DFT results

Formula  Symmetry  System  Method  Result  experiment
BaSi  Cmcm  (1 0 0)-oriented surface, 5.0 Å film  PBE+D3  average DOS within approximately ±0.2 eV of the Fermi level 1.163 states/eV per atom  -
LaC2  -  (001) film, about 13 Å thick  GGA-PBEsol  electron work function 4.11 eV  -
galena (PbS)  Fm-3m  As(S) center, 1 in 16  revPBE  calculated largest energy gap near the Fermi level 0.243 eV; calculated E_gap (HOMO-LUMO) 0.000 eV  undoped PbS (Fm-3m): band gap = 0.41 eV (powder, diffuse reflectance)
zinc-blende GaAs  -  (1 1 0)-oriented surface, 16.1 Å film  PBE+D3(BJ)  CBM depth below vacuum 4.01 eV  electron affinity = 4.07 eV (single crystal, (110) face, photoelectric threshold minus gap)
Al3GaO6  R3  Ga(Al)⁰ center (site 2 of 3), 40-atom cell, from the pure elements  MACE-MPA-0+D3(BJ) (machine-learned potential)  E_f 3.06 eV  -
ZrHfC2  R-3m  (11-20)-oriented surface, 5.0 Å film  DFT-LDA  average DOS within approximately ±0.2 eV of the Fermi level 0.508 states/eV per atom  -
GeSi4C5  I-4  -  GGA-PBEsol  unit cell dimension a 6.970 Å; c-axis lattice parameter 4.410 Å  -
RuNi2Si6  Immm  (001) surface, 11.6 Å film  GGA-PBEsol  calculated electronic band gap 0.00 eV  -
AlGa2In3As6  P3m1  Te(As) center (site 6 of 6), 1 in 18  GGA-PBEsol  unit cell dimension a 4.199 Å; c-axis lattice parameter 20.48 Å; average nearest-neighbor distance at the 4-coordinate dopant site 2.789 Å; lattice volume change on a per-atom basis 2.124 %  -
MoBaS4  I4_1/a  (0 0 1)-oriented surface, 4.1 Å film  GGA-PBEsol  calculated electronic band gap 1.62 eV  -
SiGe3O8  C2  -  GGA-PBEsol  density 3.512 g/cm3; average nearest-neighbour interatomic distance 1.700 Å; unit cell dimension a 7.066 Å; lattice parameter b 7.058 Å; c-axis lattice parameter 7.091 Å; cell angle beta (conventional cell) 90.05 degrees  -
MoNbSe2Te2  P-6m2  -  PBE+D3(BJ)  isotropic shear modulus μ (Hill approximation) 34.67 GPa; polycrystalline Young's modulus (Hill) 86.05 GPa; elastic stiffness coefficient c11 147.0 GPa; elastic stiffness coefficient c12 44.39 GPa; elastic stiffness coefficient c13 25.30 GPa; elastic stiffness coefficient c33 63.23 GPa  -
delta′-Ti2N  -  (0 0 1)-oriented surface, 6.7 Å film  GGA-PBE  surface energy σ 1.87 J m⁻²  -
ZnGePAs  R3m  Ga(Zn) center, 1 in 7  PET-MAD-S 1.6 (machine-learned potential)  ΔE_sub -0.27 eV  -
Ni3Al4  C2/m  (001) surface, 6.2 Å film  MEAM (force field)  surface energy σ 1.85 J m⁻²  -
ZnCd5O6  P-3m1  Zn(Cd)⁰ center (site 2 of 3), 36-atom cell  GGA-PBEsol  mean radial displacement of the defect's first coordination shell (positive outward) -0.136 Å; max. displacement of host atoms 0.137 Å  -